## Ag$_2$GaAlSe$_4$ (silver gallium aluminum selenide) [I$\bar{4}$, no. 82]
r2SCAN+rVV10 results
calculated band gap E$_g$: 1.29 eV

## TbZnPO [R$\bar{3}$m, no. 166]
HSE06+D3 results
remark: 4f levels left out
calculated band gap E$_g$: 2.06 eV

## Pb3HgNb2O9 [Cm]
DD-r2SCANH with spin-orbit coupling results
calculated band gap E$_g$: 3.23 eV

## ScInS$_3$ (scandium indium sulfide) [I4$_1$/amd, no. 141]
DD-RSH-CAM with spin-orbit coupling results
calculated band gap E$_g$: 2.86 eV

## MgZn3Te4 [I-42m]
DD-r2SCANH with spin-orbit coupling results
calculated band gap E$_g$: 2.53 eV
experiment: MgZn3Te4 (alloy, F-43m): band gap = 2.4 eV (UV-vis-NIR transmittance)

## Ba2TaN3 [C2/c]
DFT-HSE06 results
calculated band gap E$_g$: 2.99 eV

## La$_{11}$In$_8$Ga$_{12}$HfO$_{48}$ [F222, no. 22], no spin
r2SCANh results
calculated band gap E$_g$: 0.00 eV

## CuAu-ordered GaAs$_{0.5}$P$_{0.5}$
DFT-HSE06 results
calculated band gap E$_g$: 1.90 eV
experiment: GaAs0.5P0.5 (alloy, F-43m): band gap = 2.05 eV

## MnCd$_4$In$_8$Sn$_3$As$_{16}$ [I$\bar{4}$m2, no. 119]
DFT-HSE06 results
calculated band gap E$_g$: 0.00 eV

## CaMg3Si4O12 [C2]
GW (G0W0 from r2SCAN) results
calculated band gap E$_g$: 8.30 eV

## Y7In3N2 [Cmmm]
DFT-HSE06 results
calculated band gap E$_g$: 0.00 eV

## BiS2 [C2/m]
HSE06+D3 results
calculated band gap E$_g$: 1.62 eV
experiment: band gap = 1.1 eV (monoclinic high-pressure phase, powder, UV-Vis-NIR spectroscopy)

## MgGa$_2$Te$_2$S$_2$ [R$\bar{3}$m, no. 166]
HSE06+D3 results
calculated band gap E$_g$: 2.06 eV

## Pb$_{15}$VS$_{48}$ (lead vanadium sulfide) [P1, no. 1]
DFT-HSE06 results
calculated band gap E$_g$: 0.64 eV

## CaYGa3O7 [Cmm2]
DFT-HSE06 results
calculated band gap E$_g$: 4.95 eV

## Sc$_4$GeTe$_3$ [P6$_3$/mmc, no. 194]
DFT-r2SCAN results
calculated band gap E$_g$: 0.00 eV

## K7Au3O2 [I4/mmm]
DFT-r2SCAN results
calculated band gap E$_g$: 0.82 eV

## BaAs$_2$ (barium arsenide) [Pc, no. 7]
DFT-HSE06 results
calculated band gap E$_g$: 0.82 eV

## CsK15Bi8Cl40 [P1]
HSEsol results
calculated band gap E$_g$: 4.39 eV

## LaNiB3O7 [Cmme]
DFT-HSE06 results
calculated band gap E$_g$: 5.11 eV

## LuAlO$_3$ (lutetium aluminum oxide) [P6$_3$cm, no. 185]
DFT-HSE06 results
calculated band gap E$_g$: 5.63 eV

## Ca$_2$SnO$_4$ (calcium tin oxide) [Pbam, no. 55]
DFT-HSE06 results
calculated band gap E$_g$: 4.53 eV
experiment: band gap = 5.05 eV

## HgIn$_4$Te$_3$ (mercury indium telluride) [P2$_1$/m, no. 11]
DFT-HSE06 results
calculated band gap E$_g$: 0.00 eV

## Pb2Sb2O7 [Ima2]
DFT-HSE06 results
calculated band gap E$_g$: 3.23 eV

## Ba$_4$Y$_2$Cu$_7$O$_{15}$ (barium yttrium copper oxide) [Cmmm, no. 65]
DFT-HSE06 results
calculated band gap E$_g$: 0.00 eV

## Li$_{23}$TlNb$_8$O$_{32}$ (lithium thallium niobium oxide) [Cm, no. 8]
DFT-HSE06 results
calculated band gap E$_g$: 3.53 eV

## Cu$_2$Ga$_2$Te$_3$Se [C2, no. 5]
DFT-HSE06 results
calculated band gap E$_g$: 1.27 eV

## SrLaAlO$_4$ (strontium lanthanum aluminum oxide) [P2$_1$2$_1$2$_1$, no. 19]
DFT-r2SCAN results
calculated band gap E$_g$: 4.99 eV

## CuMgVO$_4$ (copper magnesium vanadium oxide) [Cmcm, no. 63]
DD-r2SCANH with spin-orbit coupling results
calculated band gap E$_g$: 2.90 eV

## Na2SiP2 [Ibam], start: r²SCAN
GW (G0W0 from r2SCAN) results
calculated band gap E$_g$: 2.04 eV

## C$_8$O$_4$Se$_2$ [Pnnm, no. 58]
evGW0 results
calculated band gap E$_g$: 3.36 eV

## RbCuTe$_2$ (rubidium copper telluride) [P2$_1$/c, no. 14]
DFT-HSE06 results
calculated band gap E$_g$: 1.09 eV